DFT (LDA) gives tungsten molybdenum sulfide (WMoS4) (space group P-6m2) (+1.5% biaxial strain in the (0001) plane) an atomic volume of 17.4 Å³/atom. PBEsol+D3(BJ) gives a two-dimensional structure of In2NCl a hole conductivity effective mass (directional harmonic mean) of 0.243 mₑ. DFT-PBEsol predicts that HfZrTiN3 (space group P3m1) (+3% biaxial strain in the (0001) plane) has a calculated electronic band gap of 0.00 eV. DFT-PBE gives Dy2Ni3B6 (space group Cmmm) an atomic volume of 10.5 Å³/atom. r2SCAN+D3(BJ) predicts that TiSn2S4Se2 (space group P3m1) (+2.25% shear strain between [1-100] and [0001]) has an energy difference ΔE with respect to the unstrained lattice of 0.382 meV per atom and a τ of 0.238 GPa. DFT-r2SCAN gives Ba3ZrNb2O9 (space group P4/mmm) an E_form of -3.32 eV atom⁻¹. DFT-PBE gives Sr2Bi2O4BrCl (space group Amm2) (-1.5% biaxial strain in the (001) plane) (remark: doubtful) a conduction-band effective mass of 0.64 mₑ. PET-OMAD-S+D3(BJ) (machine-learned potential) gives CdHg2SeTe2 (space group P3m1) (+5.4% shear strain between [1-100] and [11-20]) an energy difference ΔE with respect to the unstrained lattice of 3.956 meV per atom and a τ of 0.779 GPa. DFT-PBEsol predicts that chalcopyrite ZnSiAs2 (space group I-42d) (-3% biaxial strain in the (100) plane) has a calculated electronic band gap of 0.74 eV. Measurements on unstrained ZnSiAs2 (I-42d) find a band gap of 1.7 eV. DFT-PBEsol predicts that ZrHfO4 (space group P4/mmm) (at 5 GPa) has a volumetric strain of -1.835 %. DFT-PBE predicts that ruthenium iridium silicide (RuIrSi4) (space group R-3m) (remark: doubtful) has a density of states within about 0.2 eV of the Fermi energy of 0.551 states/eV per atom. MACE-MPA-0 (machine-learned potential) gives platinum silver nickel silicide (PtAg2NiSi4) (space group Pm) (remark: without LO-TO splitting) a maximum zone-center phonon frequency (no LO-TO splitting) of 351 1/cm. HSEsol predicts that TiSi2C3 (space group I-4m2) (-1% biaxial strain in the (001) plane) has a calculated direct gap Eg,dir of 1.625 eV. DFT-PBE gives HfVO4 (space group I-4m2) an atomic volume of 12.6 Å³/atom. CHGNet 0.3.0 (machine-learned potential) gives BaSnO2S (space group P4/mmm) (at 2 GPa) an atomic volume of 18.2 Å³/atom. DFT-PBE predicts that lanthanum sodium tantalum oxide (LaNaTa2O7) (space group I-4m2) has an E_form of -2.92 eV atom⁻¹.